Computed values

1. Ga3V3N8 (Pm), -1.5% uniaxial strain along [001]: PBEsol volume 12 Å³/atom
2. HgSiNAs (P3m1): PBE volume 19 Å³/atom
3. Cs3NiF6 (P-1): PBE+U volume 21 Å³/atom
4. TaW2N3 (P-6m2), +2% biaxial strain in the (0001) plane: LDA volume 10 Å³/atom
5. Li2NbBiSe6 (R-3): PET-OMAD-S (machine-learned potential) volume 22 Å³/atom
6. CdZnSe2 (P3m1), -0.5% biaxial strain in the (0001) plane: WC volume 25 Å³/atom
7. Tl3Mg (P63/mmc), +1.5% uniaxial strain along [11-20]: PET-OMAD-S (machine-learned potential) volume 27 Å³/atom
8. NaGdGa6 (P4/mmm): PBE volume 20 Å³/atom
9. Zn4SnGeSi2N8 (P1), -3% uniaxial strain along [100]: PBE volume 11 Å³/atom
10. In3PAsSb (Cm): r2SCAN volume 30 Å³/atom
11. Sc3AlN4 (Pm): PBE volume 13 Å³/atom
12. Ni3Sn2Sb2 (C2/m), +0.5% uniaxial strain along [001]: PET-OMat-S (machine-learned potential) volume 19 Å³/atom
13. CdMgTe2 (P3m1), +1.6% biaxial strain in the (0001) plane: PBEsol volume 34 Å³/atom
14. As (Pm-3m): PBE+D4 volume 20 Å³/atom; vs experiment: As (R-3m): volume = 21.33 Å³/atom (78 K, diffraction)
15. YGa2 (P6/mmm), +1.5% uniaxial strain along [0001]: LAK volume 22 Å³/atom; vs experiment: unstrained YGa2 (P6/mmm): volume = 21.05 Å³/atom (diffraction)
16. Cr3Hf2ZrN6 (Amm2): PBEsol volume 10 Å³/atom
17. TaSnS2Se2 (P3m1), -0.8% biaxial strain in the (0001) plane: PBE+D3(BJ) volume 22 Å³/atom
18. ZrC2 (I41/amd): PBE volume 17 Å³/atom
19. CuCrS2 (R-3m): PBEsol volume 18 Å³/atom; vs experiment: CuCrS2 (R3m): volume = 16.35 Å³/atom (300 K, diffraction)
20. Nb3CN2 (Pmmn): PBE volume 11 Å³/atom
21. Zr4Co2In5 (P2/m), -1.5% biaxial strain in the (001) plane: PBE volume 20 Å³/atom
22. W2Si3C5 (I-4m2): PET-MAD-S 1.6 (machine-learned potential) volume 11 Å³/atom
23. NaAg2 (Fd-3m): SevenNet-0 (machine-learned potential) volume 22 Å³/atom; vs experiment: volume = 20.72 Å³/atom (diffraction)
24. TiSSe (P63mc): GFN1-xTB (tight binding) (remark: doubtful: it relaxed to a cell whose proportions differ from the given one's by over 8%) volume 18 Å³/atom
25. Ga3AlN4 (Cm), +2% biaxial strain in the (001) plane: PBE volume 12 Å³/atom
26. θ-Al2O3 (C2/m), +3% biaxial strain in the (001) plane: rigid-ion Morse (force field) volume 9 Å³/atom; vs experiment: unstrained Al2O3 (C2/m): volume = 9.37 Å³/atom (diffraction)
27. SnGe3 (P63mc), +1.5% uniaxial strain along [0001]: GFN1-xTB (tight binding) volume 26 Å³/atom
28. PtSn4 (Ccce), +1.5% uniaxial strain along [001]: PET-MAD-S 1.6 (machine-learned potential) volume 24 Å³/atom; vs experiment: unstrained PtSn4 (Ccce): volume = 23.39 Å³/atom (diffraction)
29. MoReS4 (Pm): r2SCAN+D3(BJ) volume 18 Å³/atom
30. BaCaNb2O6 (Fm-3m): PBEsol volume 13 Å³/atom
31. hcp Nb (P63/mmc): r2SCAN volume 19 Å³/atom; vs experiment: Nb (Im-3m): volume = 18.56 Å³/atom (diffraction)
32. Li2ZrN2 (P-3m1): PBEsol volume 10 Å³/atom